Formula	Symmetry	Case	Method	V/N [Å³ per atom]	lab value
Mg2AgSb	Fm-3m	-	PET-MAD-S 1.6+D3(BJ) (machine-learned potential)	20	-
Ba6NaCd2In3	Immm	+1% biaxial strain in the (010) plane	r²SCAN	40	-
Ir₆TaZr	P4/mmm, No. 123	-	PET-MAD-S 1.6 (machine-learned potential)	15	-
MgNi2Sb	Fm-3m	-	PET-MAD-S 1.6 (machine-learned potential)	14	volume 13.84 Å³/atom (diffraction)
SiBr2Cl	C2/m	at 1 GPa	r2SCAN+D3(BJ)	29	-
Al₂ZnNi₅	Cmmm, No. 65	-	GGA-PBEsol	11	-
Y₂SH₄	R3̄m, No. 166	-	HSE	12	-
Pt₂CuRu₃Zr₃Sc₃	Imm2, No. 44	-	N12	17	-
elemental antimony (Sb)	I4/mmm, No. 139	-	r²SCAN	28	Sb (R-3m): volume 29.96 Å³/atom (4 K, diffraction)
CsAlS2	Ama2	-	rev-vdW-DF2	34	-
Pt7Ni2	P-31m	at 2.5 GPa	PET-OMat-S (machine-learned potential)	15	-
OsNb₁₁	Immm, No. 71	-	HSE	17	-